1. ordered Mg₀.₁₂₅Cd₀.₂₅Zn₀.₆₂₅S in No. 156, keeping the MgCd₂Zn₅Se₈ lattice: SCAN0 computed direct band gap 3.263 eV
2. CaTl₂Br₄ in No. 12: DFT (PBEsol) computed direct band gap 3.361 eV
3. tetragonal lead titanate in No. 99, strained +0.75% in shear between [001] and [100]: DFT (PBEsol) computed direct band gap 2.365 eV
4. Ba2In2O5 in Ima2, +1% biaxial strain in the (001) plane: r2SCAN meta-GGA computed direct band gap 1.338 eV; vs lab value: Ba2In2O5 (Ima2): optical gap 2.94 eV (at an unstated temperature, by diffuse reflectance spectroscopy, on a polycrystal)
5. Cs₂OsO₂F₄ in No. 12, [001] axis strained by +2.4%, remaining dimensions unchanged: DD-r2SCANH computed direct band gap 5.689 eV
6. RbI₂ in No. 12: RS-DDH computed direct band gap 3.061 eV
7. Al₄NAs₂Sb in No. 82: HSEsol+SOC computed direct band gap 0.646 eV, hole eff. mass (directional harmonic avg.) 0.344 mₑ
8. Cd₃Zn₄S₇ in No. 160: r2SCAN meta-GGA computed direct band gap 1.822 eV
9. HgSbP in R3m, on the lattice of HgAsP: r2SCAN meta-GGA computed direct band gap 1.367 eV
10. ordered NaCd₀.₅Zn₁.₅Al₀.₅Ga₀.₅O₄ in No. 1: HSE06 hybrid DFT computed direct band gap 3.499 eV
11. NBrCl in No. 2, (100) in-plane biaxial strain of +0.8%: HSE06+D3 computed direct band gap 3.281 eV
12. ordered Ba₀.₅Sr₀.₅Te in No. 166, [112̄0] axis strained by +3%, remaining dimensions unchanged: HSE06 hybrid DFT computed direct band gap 2.951 eV, strain energy per atom 5.888 meV/atom, uniaxial tensile stress (negative in compression) 1.547 GPa
13. Nb₂MoO₈ in No. 35: HSE12 computed direct band gap 3.342 eV
14. Pb₂CdSeTe₂ in No. 44: r2SCAN meta-GGA (remark: doubtful: the gap is so narrow that the bands may be crossed or inverted) computed direct band gap 1.288 eV
15. Ca₂AgO₆I in No. 146, under uniaxial strain of +3% in the [11̄00] direction: DD-r2SCANH computed direct band gap 4.136 eV
16. Cu2InGaS4 in I-4, on the lattice of Cu2InGaSe4: GW (G₀W₀@PBEsol) computed direct band gap 2.453 eV